We ran r²SCAN on MnSnTeO6 in #150 (remark: the magnetic order is undecided) and found that its net magnetization is 0.00 Bohr magnetons per atom. Experiment gives MnSnTeO6 (P321) a saturation moment per atom of 0.5444 μB (chiral trigonal, MnSb2O6 type, powder, 2.5 K, pulsed-field magnetisation).
We ran r²SCAN on a (310) slab of intermetallic Zr4IrCu in #97 and found that its WF is 3.70 eV.